Within HSE, pyrite-type MgF₂ is found to have a static dielectric constant of 8.9. Measurements on MgF2 (phase not stated) find a static permittivity of 5.5 (radar frequency).
Within r²SCAN, LaBN (space group Cmcm) is found to have a ρ_calc of 6.33 g/cm³, an E_hull (compound itself excluded from the hull) of 65 meV atom⁻¹, an energy of cohesion of 6.19 eV atom⁻¹ and a density of states at the Fermi level of 0.27 per eV per atom.
Ba2N3 (space group P-1) (wavelength: 633, thickness: 10) was studied in r²SCAN, where its b* color value (+ yellow, − blue) equals 22, its chroma C* equals 22, its solar absorption efficiency of a flat surface equals 43 %, its daylight transmittance at a film thickness of 10 nm equals 78 %, its width of the photon-energy interval showing hyperbolic behaviour equals 1.07 eV and its reflectance difference between polarizations at 633 nm equals 65 points.
Sr₅Ga₅Si₃H₂ (space group R3m) was studied in anisotropic Eliashberg theory in PBEsol, where its anisotropic Eliashberg Tc equals 2.8 K.
TiOBr₂ (space group Imm2) was studied in r2SCAN+D4, where its heat of formation equals -2.01 eV atom⁻¹.
LuPO₄ (space group Cmcm) was studied in PBEsol, Reuss's bound at 300 K, where its PBEsol Reuss bulk modulus KR at 300 K equals 121 GPa. In experiments on LuPO4 (I41/amd), the bulk modulus is 184 GPa (powder, high-pressure X-ray diffraction).
Within r2SCAN, of the electrons alone, at long wavelengths, NaGeP (space group R3m) is found to have a refractive index of 3.003 and a birefringence of 0.699.
In₂Te₃S₂ (space group Cmc2₁) was studied in HSE, where its theoretical smallest direct gap equals 1.58 eV.
Within optB86b-vdW, InSn2Br5 (space group I4/mcm) is found to have a net magnetization of 0.00 μ_B/atom.
Within r2SCAN with spin-orbit coupling, Au₃TlBi₂ (space group P6̄m2) is found to have a Fermi-surface-averaged spin splitting in r²SCAN of 150 meV.
Within r2SCAN+rVV10, PrPt₆B₂ (space group P6/mmm) is found to have a heat of formation of -0.70 eV atom⁻¹.
Within r2SCAN+rVV10, Na₂LiGa₃Te₆ (space group Fdd2) is found to have a ρ_calc of 4.43 g/cm³, an E_hull (compound itself excluded from the hull) of 29 meV atom⁻¹ and an energy of cohesion of 3.02 eV atom⁻¹.
YRhC₂ (space group Amm2) was studied in r²SCAN, where its volume per atom equals 13.3 Å^3/atom.
PbInI₃ (space group R3̄) was studied in BEEF-vdW, where its volume per atom equals 49.8 Å^3/atom.
Within r²SCAN, Na₅Mg₂Sb₆ (space group P4mm) (spin-unpolarized) is found to have a volume per atom of 28.2 Å^3/atom.
Within r²SCAN, NaZnNb₃O₉ (space group P3c1) is found to have a volume per atom of 12.1 Å^3/atom.